Q: What does r²SCAN give for Cr3 Ir7 in C2/m?
A: The maximum magnetic moment on an individual atom is 2.54 Bohr magnetons, the net magnetization is 0.00 T, the Fermi-level spin polarization magnitude is 0.00 % and the energy advantage of parallel spin alignment over the best alternative arrangement is -86 meV per magnetic atom.

Task: estimate the HSE06+D3 result for LiV(PO4)F in P-1 (remark: the magnetic order is undecided).
Answer: maximum magnetic moment on an individual atom 1.55 Bohr magnetons, net magnetization 0.27 T and energy advantage of parallel spin alignment over the best alternative arrangement 0.0 meV per magnetic atom

Q: What does r²SCAN+rVV10 give for Cu1 K6 O8 Si2 in P-1?
A: The maximum magnetic moment on an individual atom is 0.61 Bohr magnetons, the net magnetization is 0.00 T and the energy advantage of parallel spin alignment over the best alternative arrangement is -2 meV per magnetic atom.

Task: estimate the r²SCAN result for As1 Co2 in Amm2.
Answer: maximum magnetic moment on an individual atom 1.62 Bohr magnetons, net magnetization 0.00 T, Fermi-level spin polarization magnitude 0.00 % and energy advantage of parallel spin alignment over the best alternative arrangement -16 meV per magnetic atom

Q: What does HSE give for B2 Ge1 Ni1 O6 in R-3?
A: The maximum magnetic moment on an individual atom is 1.75 Bohr magnetons, the net magnetization is 0.27 T and the energy advantage of parallel spin alignment over the best alternative arrangement is 0.0 meV per magnetic atom.

Q: What does r²SCAN+U+rVV10 give for erythrite (Co3(AsO4)2·8H2O) (remark: the magnetic order is undecided)?
A: The maximum magnetic moment on an individual atom is 2.63 Bohr magnetons, the net magnetization is 0.11 T and the energy advantage of parallel spin alignment over the best alternative arrangement is -2 meV per magnetic atom.

Q: What does r²SCAN+U give for LiFeMoO4Cl in P21/m?
A: The maximum magnetic moment on an individual atom is 3.39 Bohr magnetons, the net magnetization is 0.00 T and the energy advantage of parallel spin alignment over the best alternative arrangement is -21 meV per magnetic atom.

Q: What does r²SCAN give for Fe13 Zn3 in Pm-3m?
A: The maximum magnetic moment on an individual atom is 2.82 Bohr magnetons, the net magnetization is 2.04 T, the Fermi-level spin polarization magnitude is 24 % and the energy advantage of parallel spin alignment over the best alternative arrangement is 103 meV per magnetic atom.

Task: estimate the r²SCAN result for FeCo3Al2 in P4/mmm.
Answer: maximum magnetic moment on an individual atom 3.03 Bohr magnetons, net magnetization 0.89 T, Fermi-level spin polarization magnitude 40 % and energy advantage of parallel spin alignment over the best alternative arrangement 21 meV per magnetic atom

Task: estimate the HSE result for O13 V6 in C2/m (remark: the magnetic order is undecided).
Answer: maximum magnetic moment on an individual atom 0.82 Bohr magnetons, net magnetization 0.22 T and energy advantage of parallel spin alignment over the best alternative arrangement 0.0 meV per magnetic atom

Q: What does r²SCAN+U give for beta-Ni2P2O7?
A: The maximum magnetic moment on an individual atom is 1.74 Bohr magnetons, the net magnetization is 0.00 T and the energy advantage of parallel spin alignment over the best alternative arrangement is -4 meV per magnetic atom.

Task: estimate the HSE result for Eu2 H6 Mg1 in P-3m1.
Answer: maximum magnetic moment on an individual atom 6.77 Bohr magnetons, net magnetization 1.56 T and energy advantage of parallel spin alignment over the best alternative arrangement 6 meV per magnetic atom

Task: estimate the r²SCAN result for Al2 Ga2 Mn3 in C2/m.
Answer: maximum magnetic moment on an individual atom 3.25 Bohr magnetons, net magnetization 0.00 T, Fermi-level spin polarization magnitude 0.00 % and energy advantage of parallel spin alignment over the best alternative arrangement -84 meV per magnetic atom

Q: What does r²SCANh give for Li2 Mn1 O6 W1 in R3?
A: The maximum magnetic moment on an individual atom is 2.46 Bohr magnetons, the net magnetization is 0.00 T and the energy advantage of parallel spin alignment over the best alternative arrangement is -5 meV per magnetic atom.

As measured, Fe2GeO4 (Fd-3m) has an ordered moment of 4.05 μB (for Fe, 1.8 K, neutron powder diffraction).
Q: What does r²SCAN+U give for brunogeierite (Fe2GeO4)?
A: The maximum magnetic moment on an individual atom is 3.48 Bohr magnetons, the net magnetization is 0.00 T and the energy advantage of parallel spin alignment over the best alternative arrangement is -3 meV per magnetic atom.

Task: estimate the r²SCAN result for Ga2 N2 Ti3 V1 in P3m1.
Answer: maximum magnetic moment on an individual atom 0.85 Bohr magnetons, net magnetization 0.00 T, Fermi-level spin polarization magnitude 0.00 % and energy advantage of parallel spin alignment over the best alternative arrangement -44 meV per magnetic atom

Task: estimate the r²SCAN+rVV10 result for Mg1 O6 Pr1 Ru1 Sr1 in Pc (remark: 4f moments left out).
Answer: maximum magnetic moment on an individual atom 1.55 Bohr magnetons, net magnetization 0.00 T and energy advantage of parallel spin alignment over the best alternative arrangement -30 meV per magnetic atom

Task: estimate the r²SCAN result for Mn4 P3 Zr2 in P-62m.
Answer: maximum magnetic moment on an individual atom 2.72 Bohr magnetons, net magnetization 0.00 T, Fermi-level spin polarization magnitude 0.00 % and energy advantage of parallel spin alignment over the best alternative arrangement -41 meV per magnetic atom

Task: estimate the r²SCAN result for Cu1 Ni1 Se2 in P-1.
Answer: maximum magnetic moment on an individual atom 0.55 Bohr magnetons, net magnetization 0.00 T, Fermi-level spin polarization magnitude 0.00 % and energy advantage of parallel spin alignment over the best alternative arrangement -4 meV per magnetic atom

Q: What does HSEsol give for Cd2 Mn1 Te3 in I-4m2?
A: The maximum magnetic moment on an individual atom is 4.47 Bohr magnetons and the net magnetization is 0.00 T.

Task: estimate the r²SCAN result for FeCoBe2 in P4/mmm.
Answer: maximum magnetic moment on an individual atom 2.53 Bohr magnetons, net magnetization 0.00 T, Fermi-level spin polarization magnitude 0.00 % and energy advantage of parallel spin alignment over the best alternative arrangement -9 meV per magnetic atom

Task: estimate the r²SCAN result for Gd1 Mg1 Pd1 in P-62m (remark: the magnetic order is undecided).
Answer: maximum magnetic moment on an individual atom 7.19 Bohr magnetons, net magnetization 1.34 T, Fermi-level spin polarization magnitude 19 % and energy advantage of parallel spin alignment over the best alternative arrangement 3 meV per magnetic atom

Task: estimate the r²SCAN result for Fe1 Ga6 Tb2 in Fm-3m (remark: 4f moments left out).
Answer: maximum magnetic moment on an individual atom 2.38 Bohr magnetons, net magnetization 0.16 T, Fermi-level spin polarization magnitude 27 % and energy advantage of parallel spin alignment over the best alternative arrangement 17 meV per magnetic atom

Task: estimate the r²SCAN result for S3 V2 in P21/m.
Answer: maximum magnetic moment on an individual atom 1.62 Bohr magnetons, net magnetization 0.00 T and energy advantage of parallel spin alignment over the best alternative arrangement -26 meV per magnetic atom

Q: What does r²SCAN give for Fe1 Pt2 in I4/mmm?
A: The maximum magnetic moment on an individual atom is 3.34 Bohr magnetons, the net magnetization is 1.05 T, the Fermi-level spin polarization magnitude is 41 % and the energy advantage of parallel spin alignment over the best alternative arrangement is 14 meV per magnetic atom.

Q: What does r²SCAN+U give for Ni7 O24 P6 Tl4 in Cm?
A: The maximum magnetic moment on an individual atom is 1.73 Bohr magnetons, the net magnetization is 0.00 T and the energy advantage of parallel spin alignment over the best alternative arrangement is -3 meV per magnetic atom.

Q: What does HSE give for Ba3 O9 Ti4 in R-3m?
A: The maximum magnetic moment on an individual atom is 0.65 Bohr magnetons, the net magnetization is 0.00 T and the energy advantage of parallel spin alignment over the best alternative arrangement is -6 meV per magnetic atom.

Measurements on FeB (Pnma) find an ordered moment of 1.1 μB (for Fe, 4 K, magnetisation) and a saturation moment per atom of 0.55 μB (beta-FeB type, 4 K, magnetometry).
Task: estimate the r²SCAN result for β-FeB in Pnma.
Answer: maximum magnetic moment on an individual atom 2.19 Bohr magnetons, net magnetization 0.00 T, Fermi-level spin polarization magnitude 0.00 % and energy advantage of parallel spin alignment over the best alternative arrangement -11 meV per magnetic atom

Q: What does r²SCAN+U give for Bi3 O32 V16 in P1 (remark: the magnetic order is undecided)?
A: The maximum magnetic moment on an individual atom is 1.39 Bohr magnetons, the net magnetization is 0.46 T and the energy advantage of parallel spin alignment over the best alternative arrangement is 1 meV per magnetic atom.

Task: estimate the r²SCAN+U result for O9 Sr2 V3 in Cc.
Answer: maximum magnetic moment on an individual atom 0.71 Bohr magnetons, net magnetization 0.00 T and energy advantage of parallel spin alignment over the best alternative arrangement -4 meV per magnetic atom